In the lab, MgO (Fm-3m) shows a band gap of 7.8 eV. When sodalite-type MgO is calculated with GW (G0W0@PBE), the calculated smallest direct gap is 5.326 eV. When Na3ScCl6 [P21/c] is calculated with HSE06, the calculated smallest direct gap is 5.684 eV. We ran PBEsol on monoclinic ordered ZnS₀.₇₅Se₀.₂₅ [#6] and found that its calculated smallest direct gap is 1.757 eV. We ran PBEsol on monoclinic GeSi₂O₆ [#5] (lattice parameters set to TiSi₂O₆ values) and found that its calculated smallest direct gap is 4.551 eV. We ran r2SCAN on orthorhombic CdSnSeTe [#46] and found that its calculated smallest direct gap is 0.517 eV. When orthorhombic SnPbZr₂O₆ [#25] is calculated with r2SCAN, the calculated smallest direct gap is 2.185 eV. When hexagonal BaHfS₃ [#194] is calculated with HSE06@PBE, the calculated smallest direct gap is 1.078 eV. When tetragonal KGeI₂Br [#123] (lattice parameters set to KCdI₂Br values) is calculated with AM05, the calculated smallest direct gap is 0.306 eV. When a 2D sheet of GeBiSbS₄ (isotropic in-plane strain of +0.5%) is calculated with LDA, the calculated smallest direct gap is 0.969 eV. When hexagonal MoSeTe [#186] (pressurized to 2 GPa) is calculated with LDA, the calculated smallest direct gap is 1.283 eV. We ran PBE on Cs2Y2S3O [Pm] and found that its calculated smallest direct gap is 2.040 eV. In experiments on WS2 (P63/mmc), the smallest direct gap is 1.97 eV (spectroscopic ellipsometry). We ran rev-vdW-DF2 on 2H-WS₂ and found that its calculated smallest direct gap is 1.803 eV. We ran r2SCAN on rhombohedral CsPt₂Te₃ [#166] and found that its calculated smallest direct gap is 0.842 eV. In experiments on unstrained Zr0.5Ti0.5O2 (alloy, Pbcn), the band gap is 3.65 eV (diffuse reflectance at room temperature). When monoclinic ordered Zr₀.₅Ti₀.₅O₂ [#7] (uniaxial [100] strain of +0.75%) is calculated with PBE, the calculated smallest direct gap is 2.899 eV. When tetragonal ordered Hf₀.₅Zr₀.₅O₂ [#115] (+0.8% biaxial strain parallel to (001)) is calculated with HSE06+D3(BJ), the calculated smallest direct gap is 5.961 eV. In experiments on TiO2 (P42/mnm), the smallest direct gap is 3.2 eV (rutile). When rutile TiO₂ [#136] is calculated with PBE, the calculated smallest direct gap is 1.874 eV. When monoclinic YGaN₂ [#8] (lattice parameters set to InGaN₂ values) is calculated with HSE06@PBE, the calculated smallest direct gap is 3.179 eV. When monoclinic WMo₃S₄Se₄ [#6] (+2% biaxial (001) strain at constant perpendicular cell length) is calculated with HSE06@PBE, the calculated smallest direct gap is 1.429 eV. We ran r2SCAN on In3Ga3PAs5 [Pmm2] (-0.75% uniaxial strain along [001]) and found that its calculated smallest direct gap is 0.474 eV. When rhombohedral In₂GaAlO₆ [#146] (uniaxial [0001] strain of +0.75%) is calculated with LDA, the calculated smallest direct gap is 1.911 eV. We ran HSE06@PBE on tetragonal PbCdF₄ [#123] and found that its calculated smallest direct gap is 5.075 eV. In the lab, Si (Fd-3m) shows a smallest direct gap of 3.4 eV (diamond, approximate). We ran HSE06 on diamond cubic Si [Fd-3m] and found that its calculated smallest direct gap is 3.339 eV. When Ba2InSbSe5 [Cmc21] (+3% biaxial strain in the (001) plane) is calculated with SCAN, the calculated smallest direct gap is 1.405 eV. In experiments on unstrained GaS (hexagonal layered, P63/mmc), the smallest direct gap is 3.1 eV. We ran PBE0 on hexagonal GaS [#187] (+1.5% biaxial strain parallel to (0001)) and found that its calculated smallest direct gap is 2.782 eV. When GaAl3Sb4 [Cm] is calculated with HSE06@PBE, the calculated smallest direct gap is 1.396 eV. When rhombohedral YTlO₃ [#155] is calculated with HSEsol, the calculated smallest direct gap is 2.386 eV. When trigonal ordered MgS₀.₈₇₅Se₀.₁₂₅ [#156] is calculated with HSE06@PBE, the calculated smallest direct gap is 3.526 eV. When a 2D sheet of ZrS₂ (+1.5% uniaxial strain along the shortest lattice vector) is calculated with PBE0@PBE, the calculated smallest direct gap is 3.439 eV. In the lab, SnO2 (tetragonal, P42/mnm) shows a band gap of 3.6 eV. We ran HSE06 on hexagonal SnO₂ [#180] and found that its calculated smallest direct gap is 3.770 eV. Experimentally, unstrained RbBr (rocksalt, Fm-3m) has a band gap of 7.4 eV. We ran GW (G0W0@PBE) on B1 RbBr (-3% uniaxial deformation along [001], cell otherwise fixed) and found that its calculated smallest direct gap is 6.804 eV. In experiments on ZrO2 (monoclinic, P21/c), the smallest direct gap is 5.3 eV (electron energy loss spectroscopy). When orthorhombic ZrO₂ [#62] is calculated with PBE0@PBE, the calculated smallest direct gap is 7.007 eV. When rhombohedral RbBiS₂ [#166] is calculated with PBE, the calculated smallest direct gap is 1.734 eV.